First-principles data

Formula & Symmetry & System & Method & Remark & Volume [Å³ per atom] & experiment \\
\hline
Cu2CoPtAl4 & No. 65 & biaxial ε_∥ = +1%, (100) plane & MACE-MPA-0 (machine-learned potential) & doubtful: it relaxed to a cell whose proportions differ from the given one's by over 8% & 13.1 & - \\
Fe3PdN & Pm-3m & - & GGA-PBE & - & 11.5 & - \\
KTaO3 (KTO) & No. 221 & biaxial ε_∥ = -1.2%, (001) plane & SCAN & - & 12.4 & unstrained KTaO3 (Pm-3m): volume = 12.69 Å³/atom (298 K, diffraction) \\
ordered Ba0.5Sr0.5Hf0.5Ti0.5O3 & No. 216 & - & GGA-PBE & - & 13.6 & - \\
L12 Ni3Fe & Pm-3m & - & EAM (force field) & - & 11.1 & volume = 11.14 Å³/atom (diffraction) \\
PdNi & P-6m2 & +0.75% biaxial strain in the (10-10) plane & GGA-PBE & - & 13.5 & - \\
RbCaInP2 & No. 115 & biaxial ε_∥ = +2.4%, (001) plane & GGA-PBE & - & 36.7 & - \\
ScGe2TaO6 & No. 225 & - & GGA-PBE & - & 13.0 & - \\
Li2SrCrO4 & P3121 & - & PBE+U & - & 12.4 & - \\
ordered Sn0.125Si0.875C & No. 160 & - & GGA-PBE & - & 11.2 & - \\
Nb3CP2 & No. 164 & - & GGA-PBEsol & - & 14.2 & - \\
α-zirconium & - & biaxial ε_∥ = +1.5%, (10-10) plane & GGA-PBE & - & 23.7 & unstrained Zr (P63/mmc): volume = 23.28 Å³/atom (diffraction) \\